DFT results

Compound	Symmetry	System	Theory	Remark	Result	experiment
GdKS2	R-3m	-	DFT-PBEsol	-	calculated E_gap 1.78 eV	GdKS2 (R-3m): band gap = 3.76 eV (doped, band edge in photoluminescence excitation)
BaLaAu2Sn2	P-3m1	(11-20) surface, 9.6 Å film	hybrid DFT (HSE06)	doubtful: it includes the strain energy of another functional's geometry	surface energy γ 0.80 J m-2	-
Al5PdY3(10-10) surface	P-62m	18.1 Å film	SOGGA	-	density of states within about 0.2 eV of the Fermi energy 0.578 states/eV per atom	-
Mo5Nb2TaC8	Pm	-	DFT (r2SCAN)	-	theoretical density 9.070 g/cm^3; mean nearest-neighbour (NN) spacing 2.184 Å; unit cell dimension a 5.901 Å; unit-cell edge length b 5.693 Å; c-axis lattice parameter 5.923 Å; interaxial angle β in the conventional cell 119.9 °	-
Zn3Ni8Zr	P3m1	neutral Zr-on-Ni antisite (site 2 of 4), 36-atom cell	DFT-PBEsol	-	density of states within about 0.4 eV of the Fermi energy 0.870 states/eV per atom	-
MgCa4	I4/m	neutral Ca monovacancy, 25-atom cell, Ca-rich	DFT-PBEsol	-	E_form 1.04 eV	-
V2MoO6	P42/mnm	(100) surface, 4.7 Å film	DFT (r2SCAN)	-	CBM depth below vacuum 5.40 eV	-
NiSrGe2(100) surface	Cmmm	10.3 Å film	HSEsol	doubtful: it includes the strain energy of another functional's geometry	surface energy γ 1.03 J m-2	-
FeCo2Ga	Fm-3m	Cr substituting for Fe, 25% Cr	DFT (LDA)	-	density of states within about 0.4 eV of the Fermi energy 0.747 states/eV per atom; spin polarization around the Fermi energy 12.02 %; total spin moment ms of the cell 17.94 μB; maximum site-projected spin moment 2.691 μB	-
SnPd14Ti	P4/mmm	neutral Pd monovacancy (site 2 of 5), 32-atom cell, from the pure elements	PET-OMat-S (machine-learned potential)	-	E_form 1.07 eV	-
Nb4GeSe8	C2/m	isolated sheet, 2 layers	hybrid DFT (HSE06)	-	electron work function 5.72 eV	-
GaRhIrCa2	C2	-	DFT-PBEsol	-	calculated E_gap 0.00 eV	-
NiC4N2H8O4	C2/m	O-site Cl, 1 in 8	hybrid DFT (HSE06)	doubtful: it includes the strain energy of another functional's geometry	energy of substitution 3.22 eV	-
Al5CuHf	P4/mmm	neutral B at an interstitial site, 28-atom cell	r2SCAN-L	-	density of states within about 0.4 eV of the Fermi energy 0.403 states/eV per atom	-
HgCd2S2Se(010) surface	Imm2	4.2 Å film	rev-vdW-DF2	doubtful: it includes the strain energy of another functional's geometry	surface energy γ 0.35 J m-2	-
In4CuIr	P4/mmm	neutral Ir monovacancy, 24-atom cell	DFT (r2SCAN)	-	mean radial displacement of the defect's first coordination shell (positive outward) -0.019 Å; max. displacement of host atoms 0.020 Å	-